Computed values

At the HSE03 level, CuAuCa (Imm2) shows an average DOS within approximately ±0.2 eV of the Fermi level of 0.331 states/eV per atom.

At the PET-OMAD-S (machine-learned potential) level, InHg2CuTe4 (I-42m) shows a bulk modulus K of 44 GPa.

At the r2SCAN+SOC level, AlY2Si2 (Immm) shows a theoretical energy gap of 0.0 eV.

According to N12, AlNaSe2 (I-42d) has a volume of 26 Å^3/atom. Experimentally, AlNaSe2 (C2/c) has a volume of 24.88 Å³/atom (diffraction).